In2TaSbO8 (space group Cm); SevenNet-0+D3(BJ) (machine-learned potential); modulus of rigidity (Hill average) 33.14 GPa; E_VRH 88.87 GPa; highest Gamma-point phonon wavenumber of the calculated cell 895.7 cm-1; Poisson's ratio from the Hill-averaged bulk and shear moduli 0.341; longitudinal sound velocity v_l (polycrystalline) 4.421 km s⁻¹; polycrystalline shear wave velocity 2.172 km s⁻¹
Pt12Pd2Au (space group C2/m); SevenNet-l3i5 (machine-learned potential); volume per atom 15.8 Å³/atom
hafnium titanate (HfTiO4) (space group Pmc21), (110) slab, thickness t = 10.7 Å; PBE; ionization energy 7.36 eV
Sb4S3Te3 (space group C2/m), two-dimensional crystal, thickness 1 layer; r2SCAN+D3(BJ); ionization energy 5.34 eV
Cd3S2Se (space group Imm2), (100) slab, thickness t = 8.4 Å; LDA (remark: doubtful: it includes the strain energy of another functional's geometry); surface energy γ 0.47 J m⁻²
cubic disilver oxide, (111) slab, thickness t = 8.0 Å; vdW-DF-C09; ionization energy 5.06 eV
LiAgF4 (space group P21/c), (001) slab, thickness t = 12.1 Å; PBE+D3(BJ); calculated E_g (direct) 0.684 eV
C (space group Fmmm), sheet, 4 layers; r2SCAN+rVV10; E_vac − E_F 4.38 eV [experimental value: C (graphene monolayer, P63/mmc): work function 4.63 eV (monolayer, ultraviolet photoelectron spectroscopy)]
MoSSe (space group Pm), two-dimensional crystal, 2 ML; PBE0@PBE (remark: doubtful); ionization energy 5.79 eV
magnesium thioindate (MgIn2S4) (space group Fd-3m); SevenNet-0 (machine-learned potential); volume per atom 23.0 Å³/atom [experimental value: volume 21.80 Å³/atom (diffraction)]
Ba2FeNbO6 (space group P4/mmm); PBE (remark: not the ground state); DOS within ~0.4 eV of E_F 0.225 states/eV per atom; spin polarization near E_F -37.52 %; maximum local spin moment 3.308 μB
Ni2ZnCu (space group Fm-3m), (110) slab, thickness t = 8.0 Å; WC (remark: doubtful); DOS within ~0.2 eV of E_F 0.569 states/eV per atom
antimony selenide bromide (SbSeBr) (space group Pnma), Se_Br⁰ defect, 24 atoms per supercell; PBE+D3(BJ) (remark: doubtful: the moment doesn't fit the electron count, so bands are partly filled on this k-mesh); net magnetic moment of the simulation cell (spin only) 0.787 μB; maximum local spin moment 0.196 μB
W2Mo2S7Te (space group P3m1), N_S defect (site 1 of 7), 1 of 21 replaced; GFN1-xTB (tight binding) (remark: doubtful: it relaxed to a cell whose proportions differ from the given one's by over 8%); calculated electronic gap between occupied and empty levels 0.000 eV
In2Ga6Se5S3 (space group P3m1); MACE-MPA-0+D3(BJ) (machine-learned potential); modulus of rigidity (Hill average) 18.58 GPa; E_VRH 46.58 GPa; elastic stiffness constant C11 75.91 GPa; elastic stiffness constant C12 25.67 GPa; elastic stiffness constant C13 10.43 GPa; elastic stiffness constant C33 49.28 GPa
Ti2SiGe (space group P-6m2), (010) slab, thickness t = 7.0 Å; PBEsol; E_vac − E_F 3.47 eV
Au3CuSn4 (space group C2/m), (100) slab, thickness t = 5.4 Å; PBEsol; DOS within ~0.2 eV of E_F 0.476 states/eV per atom
4H-carborundum (space group P63mc), C_Si⁰ defect (site 2 of 2), (0001)-oriented, in-plane biaxial strain of -0.75%, supercell size 32 atoms; HSE03; calculated width of the largest electronic gap close to E_F 2.145 eV; calculated electronic gap between occupied and empty levels 2.145 eV [experimental value: undoped SiC (4H, P63mc): band gap 3.3 eV (indirect)]
Si3Ge5 (space group Pmm2), neutral Ge vacancy (site 2 of 4), under +0.75% of biaxial strain in the (100) plane ({110} on the underlying cubic axes), 32-atom cell, Ge-rich; LDA (remark: doubtful); formation enthalpy 2.92 eV
PdNiSi2 (space group Pmm2), (110) slab, thickness t = 11.4 Å; LDA (remark: doubtful: it includes the strain energy of another functional's geometry); surface energy γ 1.10 J m⁻²
thallium monoiodide (TlI), thin (110)-oriented layer, approx. thickness 15 Å, In instead of the outermost Tl; PBEsol; ionization energy 5.04 eV
NiFe (space group R-3m), Pd_Ni defect, 1 of 16 replaced; r2SCAN (remark: doubtful: it includes the strain energy of another functional's geometry); ΔE_sub 0.05 eV
NbWSi4 (space group Cmmm); r2SCAN; formation energy from the elements -0.37 eV per atom
NbMo2 (space group Fmmm), (010) slab, thickness t = 11.3 Å; PBEsol; average nearest-neighbor distance ⟨d_NN⟩ 2.690 Å; extent of the slab's atomic coordinates along the surface normal 9.049 Å; minimum nearest-neighbour distance 2.651 Å